Calculated properties

Within GGA-PBEsol, cubic TiVFeCo (space group F-43m) (-1.6% biaxial strain in the (001) plane) is found to have a volume per atom of 12 Å3/atom.

trigonal CsScMnI₆ (space group P312) (-3% biaxial strain in the (0001) plane) was studied in CHGNet 0.3.0 (machine-learned potential), where its volume per atom equals 47 Å3/atom.

Within r²SCAN, tetragonal ZnIn₂GeO₆ (space group P4/mmm) is found to have a volume per atom of 11 Å3/atom.

Within PET-MAD-S 1.6 (machine-learned potential), tetragonal Ba₂SeH₂ (space group I4/mmm) (+0.8% uniaxial strain along [100]) is found to have a volume per atom of 24 Å3/atom.

HfZr3Zn2Al6 (space group R3m) was studied in vdW-DF3-opt1, where its volume per atom equals 17 Å3/atom.

Within MACE-MPA-0+D3(BJ) (machine-learned potential), tetragonal La₂AsN (space group P4/mmm) is found to have a volume per atom of 24 Å3/atom.

Within DFT-LDA, tetragonal AgIn₂AsS₂ (space group I-4m2) is found to have a volume per atom of 24 Å3/atom.

Within BEEF-vdW, InBPSb (space group P3m1) is found to have a volume per atom of 23 Å3/atom.

Fe5RhPt2 (space group I4/mmm) (+1% biaxial strain in the (001) plane) was studied in GGA-PBEsol, where its volume per atom equals 13 Å3/atom.

Within BEEF-vdW, monoclinic KSnH (space group P2₁/m) is found to have a volume per atom of 29 Å3/atom.

Within PET-OMAD-S (machine-learned potential), Hf2TaCo9 (space group R-3m) (+2.25% biaxial strain in the (0001) plane) is found to have a volume per atom of 12 Å3/atom.

Within r2SCAN+D3(BJ), monoclinic C₁₆H₂₈CuN₂O₂ (space group C2/c) is found to have a volume per atom of 9 Å3/atom. In the lab, C16H28CuN2O2 (C2/c) shows a volume of 9.14 Å³/atom (173 K, diffraction).

monoclinic C₅FeO₅ (space group C2/c) (+2% biaxial strain in the (001) plane) was studied in PET-OMat-S+D3(BJ) (machine-learned potential), where its volume per atom equals 16 Å3/atom. In the lab, unstrained C5FeO5 (C2/c) shows a volume of 16.01 Å³/atom (diffraction).

orthorhombic Co₃NiIn₁₂ (space group Amm2) (at 6 GPa) was studied in r²SCAN, where its volume per atom equals 19 Å3/atom.

orthorhombic As₃InS₆ (space group Cmc2₁) was studied in r²SCAN, where its volume per atom equals 26 Å3/atom.

tetragonal Hf₂Si₃C₅ (space group I-4m2) was studied in MACE-MPA-0 (machine-learned potential), where its volume per atom equals 13 Å3/atom.